Calculated properties

At the MS0 level, V2TaGe6 (C222, no. 21) (on the lattice of Hf2TaGe6) shows a density of states within about 0.2 eV of the Fermi level of 0.541 states/eV per atom. At the DFT (PBEsol) level, InCu2SnBi (C2/m, no. 12) shows a lowest optical phonon at the zone centre (negative if imaginary) of 38.22 cm⁻¹. At the r2SCAN meta-GGA level, CeNi2P2 (I4/mmm, no. 139) (+1.6% biaxial strain in the (100) plane) shows an energy relative to the unstrained cell of 5.987 meV/atom and a mean in-plane stress, positive in tension of 4.033 GPa. According to MACE-MPA-0 (machine-learned potential), Ti4Ir2Si3Ge (Amm2, no. 38) has a lowest optical phonon at the zone centre (negative if imaginary) of 65.06 cm⁻¹. According to r2SCAN meta-GGA, Cu2ZnGeSe4 (Fmm2, no. 42) has a volume of 22 Å³ per atom. Experiment gives Cu2ZnGeSe4 (I-42m) a volume of 21.73 Å³/atom (diffraction). At the vdW-DF-cx level, tetradymite-type Sb2SeTe2 shows a volume of 31 Å³ per atom. In experiments on Sb2SeTe2 (R-3m), the volume is 30.32 Å³/atom (302 K, diffraction). According to DFT (PBEsol), Co3Zn (Imm2, no. 44) has a net moment of 1.1 μB per atom. According to DFT (PBEsol), LaCoZn3 (Pm-3m, no. 221) (at 10 GPa) has a density of states within about 0.2 eV of the Fermi level of 0.757 states/eV per atom and a largest spin moment on one atom of 0.000 μB. At the optPBE-vdW level, ScTeCl (Pmmn, no. 59) shows a volume of 29 Å³ per atom. At the mTASK level, MnPd4Pt (C2/m) (+1% biaxial strain in the (001) plane) shows a net moment of 0.0 μB per atom. At the DFT (PBEsol) level, Sb4MnSe8 (R-3m) (+2.4% biaxial strain in the (0001) plane, other dimensions held) shows a density of states within about 0.4 eV of the Fermi level of 0.423 states/eV per atom, a spin polarisation near the Fermi level of 14.63 %, a largest spin moment on one atom of 3.806 μB, an energy relative to the unstrained cell of 9.353 meV/atom and a mean in-plane stress, positive in tension of 2.385 GPa. At the SevenNet-0 (machine-learned potential) level, PbInAsSe (R3m) (on the lattice of CdInAsSe) shows an elastic constant C11 of 45.14 GPa, an elastic constant C12 of 63.53 GPa, an elastic constant C13 of 59.09 GPa, an elastic constant C33 of 55.65 GPa and an elastic constant C44 of -28.07 GPa. According to PET-OMat-S (machine-learned potential), Nb2Mo5 (R-3m, no. 166) has a bulk modulus of 229 GPa. At the PET-OMat-S (machine-learned potential) level, InSb3Al4N8 (R3m) (remark: without LO-TO splitting) shows a top optical phonon of 740 cm⁻¹. According to rVV10, C18H18Br2N2O2 (P-1) (at 1 GPa) (remark: without LO-TO splitting) has a top optical phonon of 3293 cm⁻¹. According to HSE06 hybrid DFT, NbMoAuAl5 (Pmm2, no. 25) has a lowest optical phonon at the zone centre (negative if imaginary) of 91.95 cm⁻¹. At the DFT (PBEsol) level, Ti4Mn3Ru (Pmmm, no. 47) shows a volume of 13 Å³ per atom. At the PET-MAD-S 1.6 (machine-learned potential) level, Ca2In (Pnma, no. 62) (+2% biaxial strain in the (001) plane) shows a volume of 33 Å³ per atom. In experiments on unstrained Ca2In (Pnma), the volume is 32.53 Å³/atom (diffraction). According to DD-r2SCANH, MnS6F2 (C2/m, no. 12) (spins alternating (110) planes) has a calculated band gap of 3.0 eV. At the HSE06+D3 level, C14H14Cl2CdN2O (P-1) shows a calculated band gap of 2.9 eV. At the rVV10 level, C12H12I4CuN2 (P-1) shows an energy of formation of -0.2 eV per atom. According to DFT-LDA, NaScW2O8 (P-3m1) has a calculated band gap of 4.1 eV. At the r2SCAN meta-GGA level, MgIrLi2 (I4/mmm, no. 139) shows an energy of formation of -0.1 eV per atom. According to DFT-LDA, In6PAs5 (C222) (remark: doubtful: it includes the strain energy of another functional's geometry) has an energy of formation of -0.2 eV per atom. At the r2SCAN meta-GGA level, BaSrAl4S8 (C222) (-1% biaxial strain in the (100) plane) shows a volume of 24 Å³ per atom. At the GW (G0W0@r2SCAN) level, C8H7BrO2Ru (P-1, no. 2) (at 4 GPa) shows a calculated band gap of 4.5 eV. At the SevenNet-0 (machine-learned potential) level, BaMgAsO4F (C2/c, no. 15) shows an energy of formation of -2.5 eV per atom. At the DFT (PBEsol) level, CoSn4 (P4/nbm, no. 125) (-0.5% biaxial strain in the (001) plane) shows an energy relative to the unstrained cell of 0.614 meV/atom and a mean in-plane stress, positive in tension of -0.975 GPa. At the rev-vdW-DF2 level, HfZrPdS6 (P1, no. 1) (-1% biaxial strain in the (010) plane) shows a volume of 20 Å³ per atom. According to TPSS, Pb3S2Te (P-3m1, no. 164) (P3m1 order with 33% unlike pairs) (remark: doubtful: it includes the strain energy of another functional's geometry) has an energy relative to the P-3m1 order with 33% unlike pairs of 0.060 meV/atom. At the r2SCAN meta-GGA level, Cs2PdF3I (Amm2) shows a calculated smallest direct gap of 1.388 eV. At the SevenNet-0 (machine-learned potential) level, YMn3Ga9 (C2/m, no. 12) shows a shear modulus (Hill average) of 16.29 GPa, a Young's modulus (Hill average) of 45.97 GPa, a Poisson's ratio (Hill average) of 0.411, a longitudinal speed of sound in a polycrystal of 3.910 km/s, a transverse speed of sound in a polycrystal of 1.520 km/s and an elastic Debye temperature of 203.7 K.